First-principles data

Formula & Space group & System & Theory & Remark & Result & measured \\
\hline
BaLaMn$_2$Sb$_4$ & I4mm & - & DFT (PBE) & - & average volume per atom 28.2 A^3/atom & - \\
CoNiSi$_4$ & C2/m & +1.5% (001) biaxial strain, out-of-plane dimension fixed & DFT (PBEsol) & - & mean distance to the closest neighbouring atom 2.313 Å; minimum first-shell coordination distance d$_{min}$ of Si 2.293 Å; d$_{max}$ from Si to its first coordination shell 2.719 Å & - \\
PbHfN$_2$ & P4/nmm & keeping the PbTiN$_2$ lattice & r2SCAN meta-GGA & - & electron band mass 0.22 m_e & - \\
Zr$_3$Si$_3$N$_8$ & Pm & - & DFT (PBE) & doubtful & directional harmonic mean hole mass ⟨1/m$_h$*⟩⁻¹ 1.740 m_e & - \\
rhombohedral CsGeI$_3$ & - & - & WC & - & calculated lowest direct bandgap 0.905 eV & band gap 1.6 eV \\
WReS3Se & P3m1 & - & PBE+D3(BJ) & - & net magnetic moment μ 0.08 Bohr magnetons per atom & - \\
cotunnite (PbCl$_2$) & Pnma & (010) plane strained biaxially by +1.2% & DFT (PBEsol) & - & average volume per atom 25.9 A^3/atom & unstrained PbCl2 (Pnma): volume 25.91 Å³/atom (diffraction) \\
MgS2 & R-3m & +4.5% shear strain between [0001] and [1-100] & PET-OMAD-S (machine-learned potential) & - & E$_{strain}$ 3.290 meV per atom; shear stress component 1.171 GPa & - \\
MnAgRb$_{2}$F$_{6}$ & #225 & -0.8% uniaxial strain along [111] & PET-OMat-S (machine-learned potential) & - & average volume per atom 16.8 A^3/atom & - \\
cubic CaZrO$_3$ & - & - & PBE0@PBE & - & calculated electronic band gap 5.94 eV & - \\
NaMgHBr$_2$ & Pmmm & - & MACE-MPA-0 (machine-learned potential) & - & lowest optical-branch frequency at the BZ center (negative for an imaginary mode) 56.44 cm-1 & - \\
CdO & Fm-3m & - & DFT (PBEsol) & - & density of states within about 0.2 eV of the Fermi energy 0.048 states/eV per atom & - \\
KLaTi$_2$O$_6$ & P4/mmm & - & r2SCAN meta-GGA & - & electron band mass 0.64 m_e & - \\
CoNiO4 & - & sheet, +2% uniaxial strain along a shortest lattice vector & HSE06 hybrid DFT & - & highest spin magnetic moment among all atomic sites 1.029 μB & - \\
W$_2$PtNi & C2/m & - & DFT (PBE) & - & average volume per atom 14.8 A^3/atom & - \\
GeSiO$_4$ & C2 & uniaxial strain ε = +3% along [001] & DFT (PBE) & - & calculated lowest direct bandgap 4.506 eV & - \\
NaSH & R3m & - & PBE+D3(BJ) & - & ΔH$_f$ -0.79 eV per atom & NaSH (R-3m): formation enthalpy -56.5 kcal/mol (298 K) \\
Ti$_3$CN$_2$ & C2/m & chemically ordered, Immm & DFT (PBEsol) & - & density of states within about 0.4 eV of the Fermi energy 0.342 states/eV per atom; configurational energy (C2/c ordering taken as zero) 1.210 meV per atom & - \\
HfSnO4 & P-4m2 & - & PBE0@PBE & - & calculated electronic band gap 3.86 eV & - \\
Li$_2$Co$_3$TaO$_8$ & R-3m & - & MACE-MPA-0 (machine-learned potential) & - & G$_H$ 45.69 GPa; modulus of elasticity (Hill average) 116.1 GPa; c$_{11}$ 157.7 GPa; c$_{12}$ 56.32 GPa; c$_{13}$ 37.41 GPa; c$_{33}$ 182.7 GPa & - \\
B2 CoFe & Pm-3m & -1% uniaxial strain along [110] & WC & - & net magnetic moment μ 2.25 Bohr magnetons per atom & unstrained CoFe (Pm-3m): saturation moment per atom 2.4 μB (nearly complete atomic order) \\
LuSc$_2$N$_3$ & Immm & uniaxial strain ε = +1.6% along [001] & DFT (PBE) & - & lattice parameter a 3.247 Å; unit-cell edge length b 4.598 Å; length of lattice vector c 9.922 Å; crystal density 6.880 g/cm^3; mean distance to the closest neighbouring atom 2.279 Å; minimum first-shell coordination distance d$_{min}$ of N 2.269 Å & - \\
Mg$_2$SSe & P3m1 & - & DFT (PBE) & doubtful: it includes the strain energy of another functional's geometry & ΔH$_f$ -1.33 eV per atom & - \\
In$_2$B$_2$N$_3$P & P-6m2 & - & rev-vdW-DF2 & doubtful & density of states within about 0.2 eV of the Fermi energy 0.370 states/eV per atom & - \\